First-principles data

Within WC, LuFeSi in Pnma (on the lattice of ScFeSi) is found to have a DOS near E_F (about ±0.4 eV) of 0.930 states/eV per atom.
Within HSE06, LuNi₆Se₈ (lutetium nickel selenide) in Fm3̄m, #225 (using the LuCu₆Se₈ cell parameters) is found to have a DOS near E_F (about ±0.4 eV) of 0.482 states/eV per atom.
Within r²SCAN, CsCa2BiO5 in Immm is found to have a formation enthalpy of -2.1 eV/atom.
Within r²SCAN, iridium(IV) selenide in P4₂/mnm, #136 is found to have a volume per atom of 21 Å³/atom. When IrSe2 (Pnma) is measured, the volume is 19.35 Å³/atom (diffraction).
Within r²SCAN, Mn2IrCo2PdGa2 in P-4m2 (+1.2% biaxial strain in the (001) plane) is found to have a net magnetization of 1.2 Bohr magnetons per atom.
Within PBEsol, Mg₂O₈STe in P4̄m2, #115 is found to have a conduction-band effective mass of 1.04 mₑ.
SbInPAs in R3m was studied in r2SCAN+rVV10 (remark: doubtful: the cells may differ in a second way, such as a distortion that only some of them made, so their differences needn't come from the stated change), where its volume per atom equals 30 Å³/atom.
Ag₇Cu intermetallic in P4/mmm, #123 was studied in vdW-DF-cx, where its DOS near E_F (about ±0.2 eV) equals 0.278 states/eV per atom.
V3W6Mo2 in C2/m was studied in PET-OMat-S (machine-learned potential), where its formation enthalpy equals -0.1 eV/atom.
W₃Mo₂Ru₃ intermetallic in Pm, #6 (pressurized to 5 GPa) was studied in r²SCAN, where its volume per atom equals 15 Å³/atom.
Zr₃Au₂In intermetallic in P4/mmm, #123 was studied in PET-MAD-S 1.6 (machine-learned potential), where its lowest optical phonon frequency at Γ (imaginary shown as negative) equals 53.84 cm⁻¹.
ZrRuCoGe (zirconium ruthenium cobalt germanide) in P4/nmm, #129 was studied in r²SCAN, where its computed band gap equals 0.0 eV.